Simulation summary

trigonal ordered Cd0.5Zn0.5Se in P3m1, (0001) biaxial strain, ε = -0.5% by PET-MAD-S 1.6 (machine-learned potential) (remark: without LO-TO splitting) => highest Γ-point phonon frequency 209 cm⁻¹
cubic barium stannate in Pm-3m, under uniaxial strain of -1% in the [111] direction by rigid-ion Morse (force field) (remark: without LO-TO splitting) => highest Γ-point phonon frequency 676 cm⁻¹; vs lab value: BaSnO3 (cubic perovskite, Pm-3m): highest zone-centre phonon 723 cm⁻¹ (single crystal, LO3 mode, flux-grown, far-IR spectroscopy)
monoclinic SnWO5 in Pm by SevenNet-l3i5 (machine-learned potential) (remark: without LO-TO splitting) => highest Γ-point phonon frequency 848 cm⁻¹
MgZn3O4 in P3m1, -1% biaxial strain in the (0001) plane by DFT (PBE) (remark: without LO-TO splitting) => highest Γ-point phonon frequency 581 cm⁻¹
zinc blende gallium nitride by RPBE+D3 (remark: without LO-TO splitting) => highest Γ-point phonon frequency 520 cm⁻¹; vs lab value: highest zone-centre phonon 552 cm⁻¹
rock salt vanadium monoxide in Fm-3m by DFT (PBEsol) (remark: without LO-TO splitting) => highest Γ-point phonon frequency 243 cm⁻¹
ordered W0.5Mo0.5Te2, nanosheet, +1.6% in-plane biaxial strain by DFT (PBE) (remark: without LO-TO splitting) => highest Γ-point phonon frequency 274 cm⁻¹
rhombohedral CuZnSn2O6 in R3 by MACE-MPA-0 (machine-learned potential) (remark: without LO-TO splitting) => highest Γ-point phonon frequency 627 cm⁻¹
orthorhombic TlCdI3 (thallium cadmium triiodide) in Cmcm by PET-MAD-S 1.6 (machine-learned potential) (remark: without LO-TO splitting) => highest Γ-point phonon frequency 114 cm⁻¹
monoclinic ordered In0.25Sc0.5Al0.25N in P2/m by PET-OMAD-S (machine-learned potential) (remark: without LO-TO splitting) => highest Γ-point phonon frequency 671 cm⁻¹
trigonal ordered WSe0.5Te1.5 in P3m1 by optB88-vdW (remark: without LO-TO splitting) => highest Γ-point phonon frequency 260 cm⁻¹
tetragonal TlInSe2 in I4/mcm by DFT-LDA (remark: without LO-TO splitting) => highest Γ-point phonon frequency 234 cm⁻¹
hexagonal ZrN (zirconium nitride) in P63/mmc, +1.6% biaxial strain in (0001), no Poisson relaxation by DFT (PBEsol) (remark: without LO-TO splitting) => highest Γ-point phonon frequency 624 cm⁻¹
orthorhombic ordered SnS0.5Se0.5 in Pmmn by MACE-MPA-0 (machine-learned potential) (remark: without LO-TO splitting) => highest Γ-point phonon frequency 184 cm⁻¹
Ni3Al in Fm-3m, at 3 GPa by MACE-MPA-0 (machine-learned potential) (remark: without LO-TO splitting) => highest Γ-point phonon frequency 312 cm⁻¹
rhombohedral NbTe2 (niobium ditelluride) in R3m, at the lattice parameters of MoTe2 by r2SCAN+rVV10 (remark: without LO-TO splitting) => highest Γ-point phonon frequency 272 cm⁻¹; vs lab value: unstrained NbTe2 (monoclinic distorted 1T, C2/m): highest zone-centre phonon 254.1 cm⁻¹ (Raman spectroscopy)
delafossite copper indium oxide in R-3m by DFT (PBE) (remark: without LO-TO splitting) => highest Γ-point phonon frequency 626 cm⁻¹; vs lab value: highest zone-centre phonon 678 cm⁻¹ (3-layer polytype, powder, Raman)
trigonal Be2AsI in P3m1 by PBE+D3(BJ) (remark: without LO-TO splitting) => highest Γ-point phonon frequency 616 cm⁻¹
trigonal ordered W0.5Mo0.5S1.5Te0.5 in P3m1, (0001) biaxial strain, ε = +3% by PBE+D3(BJ) (remark: without LO-TO splitting) => highest Γ-point phonon frequency 433 cm⁻¹
Pb2SiGe3 in P3m1 by PET-OMat-S (machine-learned potential) (remark: without LO-TO splitting) => highest Γ-point phonon frequency 334 cm⁻¹
Al4Te2SeS in P3m1 by SevenNet-0+D3(BJ) (machine-learned potential) (remark: without LO-TO splitting) => highest Γ-point phonon frequency 448 cm⁻¹
SnBi in I-4m2, +3.6% biaxial strain in the (100) plane by PET-OMat-S (machine-learned potential) (remark: without LO-TO splitting) => highest Γ-point phonon frequency 74 cm⁻¹
orthorhombic ScCrH2 in Pmmm, +2% uniaxial deformation along [001], cell otherwise fixed by DFT (PBEsol) (remark: without LO-TO splitting) => highest Γ-point phonon frequency 1429 cm⁻¹
tetragonal ordered K0.5Li0.5HS in P-4m2, pressure: 12 GPa by DFT (PBEsol) (remark: without LO-TO splitting) => highest Γ-point phonon frequency 2393 cm⁻¹